formula; symmetry; system; functional; remark; result; measured
HgMg3S3Te; Cm; -; SevenNet-l3i5 (machine-learned potential); -; mean atomic volume 26.5 Å³ per atom; -
Ta3Hf2C5; R-3m, no. 166; -; PBEsol; -; mean atomic volume 11.4 Å³ per atom; -
KLiSe; P4/nmm; -0.8% uniaxial strain along [100]; HSE06; -; calculated bandgap 3.63 eV; -
Sb2Se2Te; -; ultrathin sheet, +3% biaxial strain in its plane; PBE; without LO-TO splitting; top zone-centre optical mode 176 1/cm; -
AlB3N4; Imm2, no. 44; at 3 GPa; PBE+D3(BJ); -; "distance from aluminum to the furthest atom in its first coordination sphere 1.693 angstrom; relative volume change -6.860 %"; -
Ru2TaTi; Fm-3m, no. 225; on the lattice of TiTaMo2; revPBE; -; average Fermi velocity 3.035 10⁵ m/s; -
InPb2SbO6; P4/mmm, no. 123; -; mBJ; -; calculated bandgap 1.94 eV; -
Na5CsS6; Amm2, no. 38; -; AM05; -; ΔEf -0.85 eV per atom; -
rhombohedral AlBiO3; -; started as P1; PBEsol; -; mean atomic volume 11.0 Å³ per atom; -
η-Sn4Au; Ccce, no. 68; -3.6% biaxial strain in the (100) plane; PBE; -; "distance from tin to the furthest atom in its first coordination sphere 3.065 angstrom; relative change in the (100) interplanar spacing 4.146 %"; -
ScCuSbCl; R3m, no. 160; -; LDA; -; average Fermi velocity 4.760 10⁵ m/s; -
ScSr2S3F; I4mm, no. 107; at 1.5 GPa; PBE; -; relative volume change -2.611 %; -
CuGeSb2S5; P3m1, no. 156; -0.5% biaxial strain in the (0001) plane; rev-vdW-DF2; -; "mean density of states in a window of roughly ±0.2 eV centred on EF 0.461 states/eV per atom; elastic strain energy 0.365 meV/atom; average of the two in-plane principal stresses (tension taken as positive) -0.540 GPa"; -
MoSi2-type AlAu2; -; -; r2SCAN; -; "density 14.22 g cm⁻³; average distance from each atom to its closest neighbor 2.733 angstrom; a 3.340 angstrom; lattice parameter c 8.811 angstrom; mean bond length between the Au site and its 4 nearest neighbours 2.733 angstrom"; -
β-Si3N4; P63/m; -; PBE; -; "C33 522.8 GPa; C44 99.82 GPa; Poisson's ratio (Hill) 0.281; calculated Vickers hardness (empirical relation) 18.21 GPa; aggregate compressional wave velocity VP 11.23 km s⁻¹; transverse elastic wave velocity in the polycrystal 6.203 km s⁻¹"; "C33 574 GPa (β, single crystal), C44 124 GPa (β, whiskers), Poisson's ratio 0.27 (ceramic, hot-pressed, density 3.31 g/cm3), microindentation hardness 17 GPa (β), longitudinal speed of sound 10600 m/s (β, ceramic, sintered, acicular grains in fine-grained matrix); Si3N4 (phase not stated): transverse speed of sound 6.2 km/s"
In2PSb; Cm; -; LDA; -; ΔEf 0.03 eV per atom; -
ZnAlInO4; R3m, no. 160; +2% biaxial strain in the (0001) plane, other dimensions held; PBE; -; "elastic strain energy 9.731 meV/atom; average of the two in-plane principal stresses (tension taken as positive) 6.638 GPa"; -
delta-molybdenum mononitride; P63mc, no. 186; -3% uniaxial strain along [1-100]; PBEsol; -; mean atomic volume 9.7 Å³ per atom; unstrained MoN (P63mc): volume 10.01 Å³/atom (diffraction)
LiV2O5; Pnma; -; PBEsol; doubtful: two programs disagree under PBEsol; maximum atom-resolved spin moment 0.799 μ_B; -
Sn2SrCaO6; Pmm2, no. 25; -; MACE-MPA-0 (machine-learned potential); -; "Voigt–Reuss–Hill shear modulus 70.07 GPa; Young's modulus E in the Hill approximation 178.2 GPa; Poisson's ratio (Hill) 0.271; aggregate compressional wave velocity VP 6.351 km s⁻¹; transverse elastic wave velocity in the polycrystal 3.558 km s⁻¹; elastic Debye temperature θD 491.1 K"; -
Pd20MnTi2C6; Fm-3m, no. 225; -; PBE; -; mean atomic volume 13.2 Å³ per atom; -
PdNi3Sn4; Pm; -; PW91; -; mean density of states in a window of roughly ±0.2 eV centred on EF 0.291 states/eV per atom; -
Hg8S2Se3Te3; Pm; -; PBEsol; -; mean atomic volume 29.4 Å³ per atom; -
InAgCoCe2; Pmc21, no. 26; -; MACE-MPA-0 (machine-learned potential); without LO-TO splitting; top zone-centre optical mode 150 1/cm; -
TiZrHf2Ba4O12; I4mm, no. 107; -1.5% uniaxial strain along [100]; PBEsol; -; electron band mass 0.67 m_e; -
AlGa2TiP4; Pm, no. 6; -; LDA; doubtful: it includes the strain energy of another functional's geometry; ΔEf -0.37 eV per atom; -
Rh2ThSi2; I4/mmm, no. 139; +1.2% biaxial strain in the (100) plane; PBEsol; -; mean atomic volume 16.9 Å³ per atom; -
HfCs4GeCl12; R-3m, no. 166; -; r2SCAN; -; static dielectric constant 5.5; -
ordered In0.5Al0.5Sb; P-4m2, no. 115; -; PBE+D4; -; lowest Γ-point phonon frequency excluding acoustic modes (imaginary reported as negative) 44.50 1/cm; -
NbMo2Al6; C222; -; r2SCAN; -; "density 5.258 g cm⁻³; average distance from each atom to its closest neighbor 2.646 angstrom; a 4.879 angstrom; length of lattice vector b 8.442 angstrom; lattice parameter c 6.850 angstrom; mean bond length between the Mo site and its 10 nearest neighbours 2.749 angstrom"; -
Pd7Ti4Ge6; Im-3m, no. 229; -; PW91; -; mean density of states in a window of roughly ±0.4 eV centred on EF 0.872 states/eV per atom; -
Hf2FeNaO6; Amm2, no. 38; -; LAK; not the ground state; calculated bandgap 1.23 eV; -